Simulation summary

With PBE+U, we obtain for Mg2EuCu9 [P63/mmc] a maximum site-projected spin moment of 6.710 μB.
With LDA (VWN)+U, we obtain for a two-dimensional crystal of cobalt chloride (uniaxially strained by +4% along a shortest lattice vector) a maximum site-projected spin moment of 2.666 μB.
Calculations on a two-dimensional crystal of CoFeO4 (under an in-plane biaxial strain of +1%) with DFT (LDA) yield a maximum site-projected spin moment of 1.702 μB and an average in-plane stress (tensile positive) of 1.008 N/m.
With PBE+U, we obtain for NiScBO4 [Pmc21, orthorhombic] a maximum site-projected spin moment of 1.800 μB.
With hybrid DFT (HSE06), we obtain for Mn2CaSe3 [P-3m1, trigonal] (remark: not the ground state) a maximum site-projected spin moment of 4.514 μB.
Calculations on MnI2O6 [P21] with PBE+U yield a maximum site-projected spin moment of 4.610 μB. Experimentally, it has an ordered moment of 4.26 μB (for Mn, 1.6 K, neutron powder diffraction).
Calculations on CuMn3F8 [P2/m, monoclinic] with PBE+U yield a maximum site-projected spin moment of 4.662 μB.
Calculations on Fe5B2Ge [I4/mcm] with DFT (PBE) yield a maximum site-projected spin moment of 2.210 μB.
With DFT (r2SCAN), we obtain for CoSBr [Pmmn, orthorhombic] a maximum site-projected spin moment of 0.000 μB.
Calculations on ZnMnSrF6 [P-31c, trigonal] with PBE+U yield a maximum site-projected spin moment of 4.680 μB.
Calculations on Fe2CaSb3O8 [Ama2, orthorhombic] with PBE+U yield a maximum site-projected spin moment of 4.290 μB.
With DFT (r2SCAN), we obtain for CrSrKO3 [Cmce, orthorhombic] a maximum site-projected spin moment of 2.680 μB.
Calculations on Mn3Ge [P63/mmc] with DFT (PBE) yield a maximum site-projected spin moment of 1.620 μB. In the lab, it shows an ordered moment of 2.2 μB (for Mn, give or take 0.1, at 10 K, by polarised neutron diffraction, on a single crystal).
Calculations on manganese silicon nitride [Pna21, orthorhombic] with revPBE yield a maximum site-projected spin moment of 4.079 μB.
Calculations on MnZn4 [Im-3m] with WC (remark: not the ground state) yield a maximum site-projected spin moment of 2.779 μB.
Calculations on spinel zinc thiochromite [Fd-3m, cubic] with hybrid DFT (HSE06) yield a maximum site-projected spin moment of 3.074 μB.
With HSEsol, we obtain for manganese telluride [P63/mmc, hexagonal] a maximum site-projected spin moment of 4.274 μB. Experimentally, it has an ordered moment of 4.62 μB (for Mn, at 2 K, by neutron diffraction, on a single crystal).
Calculations on FeCoAgF6 [P42nm, tetragonal] with PBE+U yield a maximum site-projected spin moment of 4.390 μB.
Calculations on a two-dimensional crystal of V3GeSe8 (under an in-plane biaxial strain of +2.4%) with DFT (PBE) yield a maximum site-projected spin moment of 0.898 μB, an E_strain of 8.702 meV/atom and an average in-plane stress (tensile positive) of 1.601 N/m.
With DFT (r2SCAN), we obtain for PtCrK4F12 [R-3m, rhombohedral] a maximum site-projected spin moment of 1.675 μB.
With DFT (PBE), we obtain for Co3Sn2S2 [R-3m] (+1% biaxial strain in the (0001) plane) a maximum site-projected spin moment of 0.364 μB, an E_strain of 1.748 meV/atom and a mean in-plane stress σ∥ (positive = tensile) of 1.943 GPa. As measured, unstrained Co3Sn2S2 (rhombohedral shandite-type kagome, R-3m) has an ordered moment of 0.269 μB (for Co, 2 K, neutron powder diffraction).
With DFT (PBE), we obtain for chromium(III) fluoride [R-3c, rhombohedral] (+1.2% biaxial strain parallel to (0001)) a maximum site-projected spin moment of 2.837 μB. As measured, unstrained CrF3 (R-3c) has an ordered moment of 3 μB (for Cr, 4.2 K).
With DFT (LDA), we obtain for RuTiPb2O6 [Pmm2, orthorhombic] (at the lattice parameters of Ba2TiRuO6) (remark: doubtful) a maximum site-projected spin moment of 0.000 μB.
With DFT (LDA), we obtain for Cd2Mn2SeTe3 [Cm] (+4.5% biaxial strain in the (001) plane, other dimensions held) a maximum site-projected spin moment of 4.783 μB.